[DFT-r2SCAN] SrNF in C2/m: calculated band gap = 0.00 eV
[r2SCAN+rVV10] Ca1 Ga6 Sr1 in I4̄m2: spin polarisation of the current, negative for the minority spin = 0.0 %, root-mean-square Fermi velocity = 6.75 10⁵ m/s, lowest plasma frequency of any direction = 1.14 eV, resistivity times mean free path = 26.0 10⁻¹⁶ Ω m², resistivity times mean free path, along the best axis = 18.1 10⁻¹⁶ Ω m², resistivity times mean free path, along the worst axis = 186.5 10⁻¹⁶ Ω m²
[r2SCAN+rVV10] Br1 Cd1 I1 in C2/m: formation energy = -0.81 eV/atom
[DFT-HSE06] delafossite copper aluminum dioxide in R3̄m: static dielectric constant = 8.4; vs lab value: static permittivity = 5.5 (single crystal, along c, polarized infrared reflectance)
[DFT-r2SCAN] H3 Mg1 Tl1 in Pm3̄m: formation energy = 0.02 eV/atom
[r2SCAN+rVV10] alpha-rubidium azide: density = 2.94 g/cm³, energy above competing phases = -47 meV/atom, cohesive energy = 4.04 eV/atom; vs lab value: density = 2.79 g/cm³ (tetragonal, 298 K)
[r2SCAN+rVV10, averaged at 300 K] Br1 I3 In3 Tl1 in Pm: mean hole mass = 0.36 mₑ
[DFT-r2SCAN] tetragonal double perovskite strontium zinc tungstate: volume = 12.5 Å³/atom; vs lab value: Sr2ZnWO6 (Fm-3m): volume = 12.59 Å³/atom (diffraction)
[DFT-r2SCAN] caesium tetrafluoroaluminate in I4₁/a: electronic permittivity by r2SCAN = 1.88
[DFT-PBEsol] Au5 Ga4 Sb3 in R3̄m: density = 10.68 g/cm³, states at Fermi level = 0.36 per eV per atom
[r2SCAN with independent particles and HSE06's gap, at long wavelengths] Ag1 As1 Mo1 O6 in P2₁2₁2₁: long-wave birefringence by independent particles = 0.193, long-wave refractive index by independent particles = 2.08
[r2SCAN+rVV10] Br5 Hg1 Tl3 in P4/mmm: volume = 30.6 Å³/atom
[DFT-r2SCAN] NbNiB2 in Pnma, (101) surface, no spin: work function = 4.42 eV
[DFT-r2SCAN] barium cadmium niobate in P3̄m1: formation energy = -2.97 eV/atom
[DFT-PBE] ScRh2Sn in Fm-3m: formation energy = -0.85 eV/atom
[DFT-r2SCAN] Hg2 Ni3 S2 in R3̄m: formation energy = -0.29 eV/atom